DFT results

- TeZn [P6_422]: LDA calculated widest gap near the Fermi level 0.253 eV, calculated gap between filled and empty levels 0.253 eV; vs measured: TeZn (F-43m): band gap 2.39 eV (2 K)
- BiGaSn [I4mm], (100) facet, 12.0 Å film: WC work function 4.02 eV
- Sc4Ga2O [I4/mmm], (100) surface, 4.2 Å film: GGA-PBEsol density of states within about 0.2 eV of the Fermi level 0.854 states/eV per atom
- MnW4 [I4/m], (100) facet, 3.4 Å film: r2SCAN+rVV10 (remark: doubtful: it includes the strain energy of another functional's geometry) surface energy 3.56 J/m2
- C54 Si2Ti: GAM density of states within about 0.4 eV of the Fermi level 0.336 states/eV per atom
- YVO4 [I41/amd], Ir substituting for V, 1 in 6: GGA-PBEsol (remark: doubtful) calculated widest gap near the Fermi level 1.600 eV; vs measured: undoped YVO4 (I41/amd): band gap 3.78 eV (optical absorption)
- cubic F6Rb2Ti [Fm-3m], substitutional O impurity at the F site, 1 in 24: GGA-PBEsol net spin moment of the cell 1 μB, largest spin moment on one atom 0.773 μB
- Co7Ge6Ti4 [Im-3m], neutral O in an interstitial position, 34-atom cell, from the pure elements: LDA (remark: doubtful: it includes the strain energy of another functional's geometry) defect formation energy -1.64 eV
- CoCuPt [I4mm]: PBEsol+DMFT largest lasting moment of a d shell in the paramagnet 1.522 μB, largest instantaneous moment of a d shell 1.835 μB, mass enhancement of the quasiparticles 5.418
- La2Ir3PtSn4 [P-4m2], neutral Ir vacancy (5-fold site), 30-atom cell, from the pure elements: r2SCAN+SOC (remark: doubtful: it includes the strain energy of another functional's geometry) defect formation energy 0.98 eV
- MnNiCu2 [I4/mmm], (100) surface, 7.0 Å film: HSE06 net moment 1.23 μB/atom
- Si3Ti2V [Amm2]: GGA-PBEsol lowest optical phonon at the zone centre (negative if imaginary) 152.7 cm⁻¹
- MgO [P63mc], (11-20) surface, 8.1 Å film: HSE03 calculated band gap 4.21 eV; vs measured: bulk MgO (rock-salt, Fm-3m): band gap 8.0 eV (approximate value)
- KLi2LuSb2 [P-3m1], substitutional Na impurity at the Li site, 1 in 18: optB88-vdW (remark: doubtful: it includes the strain energy of another functional's geometry) substitution energy 0.37 eV
- Ba2Sr2Ca3 [R-3m], neutral Ca-on-Ba antisite, 28-atom cell: HSE06 density of states within about 0.4 eV of the Fermi level 1.220 states/eV per atom
- CoMgZn12 [C2/m], neutral Co antisite on the Zn site (site 2 of 4), 28-atom cell: GGA-PBEsol density of states within about 0.4 eV of the Fermi level 0.339 states/eV per atom